Computed values

compound, space group, case, functional, remark, result, experimental value
rhombohedral Pb3ZnSTe3, R3m, -, r²SCAN, -, E_f -0.38 eV/atom, -
orthorhombic UNi2 intermetallic, Cmcm, -, optPBE-vdW, -, cell volume per atom 15.6 Å³/atom, UNi2 (P63/mmc): volume = 14.69 Å³/atom (diffraction)
orthorhombic zirconium sulfide ZrS3, Cmcm, under an applied pressure of 1.5 GPa, rMS-RPBEl, -, average electron effective mass 0.74 mₑ, -
trigonal Mo7RhNi2 intermetallic, P3m1, -, GGA-PBEsol, -, mean density of states in a window of roughly ±0.2 eV centred on EF 1.018 states/eV per atom, -
YAlN2, C2/m, -, DFT-LDA, -, cell volume per atom 11.3 Å³/atom, -
monoclinic ordered La4AlSbSe0.5S1.5, C2/m, -, DFT-LDA, -, mean density of states in a window of roughly ±0.4 eV centred on EF 0.526 states/eV per atom, -
trigonal tantalum niobium chromium carbide Ta3Nb2CrC6, P3m1, [1-100] axis strained uniaxially by -4.5%, MS-PBEl, -, mean density of states in a window of roughly ±0.4 eV centred on EF 0.320 states/eV per atom; spin polarisation in the vicinity of the Fermi level 4.72 %; maximum local spin moment 2.169 μB, -
orthorhombic ordered Zn0.75Hg0.25S0.75Te0.125Se0.125, Imm2, "(001) biaxial strain, ε = +0.8%", HSE, -, average electron effective mass 0.15 mₑ, -
monoclinic cesium potassium gold carbide CsK2Au3C6, C2/m, -, vdW-DF, doubtful: it includes the strain energy of another functional's geometry, E_f 0.01 eV/atom, -
Ti2NbCu3, Amm2, -, r²SCAN, -, mean density of states in a window of roughly ±0.2 eV centred on EF 0.700 states/eV per atom, -
trigonal CoRhAl intermetallic, P3m1, -, r²SCAN, doubtful, cell volume per atom 13.3 Å³/atom, -
triclinic WSBr4, P-1, under an applied pressure of 1 GPa, PET-OMAD-S+D3(BJ) (machine-learned potential), -, cell volume per atom 24.6 Å³/atom, WSBr4 (P21/c) at ambient pressure: volume = 29.21 Å³/atom (diffraction)
rhombohedral SrB2PtO6, R-3, -, r²SCAN, -, median optical transition energy 7.487 eV, -
orthorhombic BaYLiSSe2, Cmcm, in the BaScLiSSe2 lattice, AM05, -, calculated minimum direct band gap 1.593 eV, -
trigonal Al3VC2P2, P-3m1, -, GGA-PBEsol, without LO-TO splitting, ω_max(Γ) 600 cm⁻¹, -
MoW3Co8, P-4m2, -, SevenNet-l3i5 (machine-learned potential), -, incompressibility 316 GPa, -